Crystal	Space group	Case	Functional	Remark	Result	lab value
Pt4Ag	C2/m	(001) face, 12.0 Å film	r2SCAN+rVV10	-	electron work function 5.8 eV	-
CaCu2S2	P-3m1	-	HSE06	-	average volume per atom 17 A^3/atom	-
K5PdO2Br	P4/mmm	-	r2SCAN	-	lattice parameter along the a axis 5.248 Å; c lattice constant 9.146 Å	-
Co3Pt2Al	P4/mmm	(101) face, 10.4 Å film	r2SCAN+rVV10	doubtful: it includes the strain energy of another functional's geometry	surface energy per unit area 2.4 J/m²	-
Hg4S3Se	P3m1	neutral S vacancy (site 1 of 6), 48-atom cell, from the pure elements	SG4	doubtful: it includes the strain energy of another functional's geometry	formation enthalpy 1.2 eV	-
PtIn5	I4/mcm	(100) face, 10.5 Å film	rev-vdW-DF2	-	electron work function 4.2 eV	-
LiH2SeI	Pmma	Se-site Cl, 1 in 8	HSE06	doubtful: a missing or small moment may come from starting with too little spin, or none	computed width of the largest electronic gap close to EF 1.330 eV; computed energy gap between occupied and unoccupied states 0.000 eV	-
Fe5Co3PtNi	P4mm	-	PET-OMat-S (machine-learned potential)	-	Voigt–Reuss–Hill shear modulus 68.69 GPa; isotropic Young's modulus in the Voigt–Reuss–Hill (VRH) scheme 182.4 GPa; elastic modulus C11 232.5 GPa; elastic modulus C12 136.5 GPa; elastic modulus C13 158.1 GPa; elastic modulus C33 219.3 GPa	-
Sc6MnAs2	P-62m	(10-10) face, 18.7 Å film	r2SCAN+rVV10	-	electron work function 3.1 eV	-
AlB2-type WB2	P6/mmm	-	MN12-SX	-	computed electronic band gap 0.0 eV	WB2 (P63/mmc): band gap 0 eV (metallic, no gap)
Sc5AsTe5	C2/m	(100) face, 18.1 Å film	HSE06	-	density of states within about 0.2 eV of the Fermi energy 0.423 states/eV per atom	-
VCrMnGe	F-43m	-	r2SCAN	doubtful	computed electronic band gap 0.0 eV	-